Simulation summary

## Mg2SSe (R-3m), +1% biaxial strain in the (0001) plane
HSE results
calculated minimum direct band gap: 3.685 eV
strain-induced change in total energy: 1.732 meV atom⁻¹
direction-averaged in-plane stress σip (positive for tension): 1.561 GPa

## LuNaSSe (R-3m)
HSE results
calculated minimum direct band gap: 3.486 eV

## ordered Cs0.25K0.75H (I4/mmm), 4.5 GPa
r²SCAN results
calculated minimum direct band gap: 2.586 eV

## ordered Sn0.5Ge0.5O2 (Pmmm)
DD-r²SCANH results
calculated minimum direct band gap: 3.917 eV

## In5GaSe3S3 (P3m1)
HSE06+D3(BJ) results
calculated minimum direct band gap: 1.360 eV
orientationally averaged effective hole mass (harmonic average): 0.300 m_0
Voigt–Reuss–Hill shear modulus: 19.94 GPa
Hill-averaged Young's modulus: 50.22 GPa
elastic tensor component C11: 85.75 GPa
elastic tensor component C12: 27.45 GPa

## alpha-PbO, +3% axial strain in the [001] direction
DD-PBE0 results
calculated minimum direct band gap: 3.174 eV
lab value: unstrained PbO (P4/nmm): smallest direct gap 2.84 eV (300 K, optical absorption)

## InAlBP3 (Cm)
evGW0@r²SCAN results
calculated minimum direct band gap: 1.678 eV

## Ba2CdWO6 (I4/m)
WC results
calculated minimum direct band gap: 3.317 eV

## YSc2AlN4 (R-3m)
revM11 results
calculated minimum direct band gap: 8.258 eV

## PbPo (F-43m)
OFR2 results
calculated minimum direct band gap: 0.938 eV

## chalcopyrite BeGeAs2
GGA-PBEsol results
calculated minimum direct band gap: 0.967 eV

## Pb2Sn2ZnTe5 (P3m1)
HLE17 results
calculated minimum direct band gap: 1.022 eV

## ZrSHCl (R3m)
r²SCAN+rVV10 results
calculated minimum direct band gap: 2.521 eV

## InSb3Se3Te3 (Pm)
HSE results
calculated minimum direct band gap: 0.989 eV

## MgAg2SnSSe3 (Cm)
HSE results
calculated minimum direct band gap: 1.154 eV
orientationally averaged effective hole mass (harmonic average): 0.384 m_0

## CaH2S2 (P-3m1)
B1WC results
calculated minimum direct band gap: 4.962 eV